First-principles data

| compound | symmetry | system | theory | remark | result | experiment |
|---|---|---|---|---|---|---|
| Ba2PdRuZn | Imm2 | - | vdW-DF2 | - | electronic density of states near the Fermi level (within about 0.2 eV) 0.525 states/eV per atom | - |
| CIn2S | I-42d | - | r²SCAN | - | CBM effective mass 0.09 m_0 | - |
| IrO4Ti | I41md | - | r²SCAN | - | mean atomic volume 10.6 A^3/atom | - |
| In3Al2PSb4 | C2 | - | MACE-MPA-0+D3(BJ) (machine-learned potential) | - | wavenumber of the lowest-lying optical phonon at the Brillouin zone centre (negative if imaginary) 55.74 cm-1 | - |
| Co2Ni3 | I4/mmm | - | revTPSS | - | mean atomic volume 10.4 A^3/atom | - |
| Ge4MnNi3Y2 | P-4m2 | -2.4% biaxial strain parallel to (001) | r²SCAN | - | strain perpendicular to the (001) plane 2.856 % | - |
| Co2Fe5Ni5 | C2/m | - | r²SCAN | - | enthalpy of formation -0.07 eV per atom | - |
| Pd2PtAl2 | C2 | - | mBEEF | - | electronic density of states near the Fermi level (within about 0.2 eV) 0.204 states/eV per atom | - |
| Al4FeGe2Sc2 | I4/mmm | - | MACE-MPA-0 (machine-learned potential) | - | shear modulus (VRH average) 55.96 GPa; Young's modulus (Voigt–Reuss–Hill average) 140.9 GPa; C11 180.4 GPa; C12 65.85 GPa; C13 53.51 GPa; C33 172.1 GPa | - |
| ordered AlP0.2As0.6Sb0.2 | C2 | ordered, space group C2, 50% unlike pairs | GGA-PBEsol | doubtful | average ε_∞ 9.917; long-wavelength index of refraction (isotropic average) 3.149 | - |
| carbon dioxide | P42/mnm | pressurized to 2 GPa | LDA | - | mean atomic volume 11.2 A^3/atom | CO2 (Pa-3) at ambient pressure: volume 14.82 Å³/atom (150 K, diffraction) |
| quaternary Heusler CoCrFeGe | F-43m | -1.6% biaxial strain parallel to (001) | GGA-PBEsol | - | orbital moment of the most magnetic element -0.009 Bohr magnetons; E_strain 2.272 meV per atom; average in-plane stress (tensile positive) -1.817 GPa | - |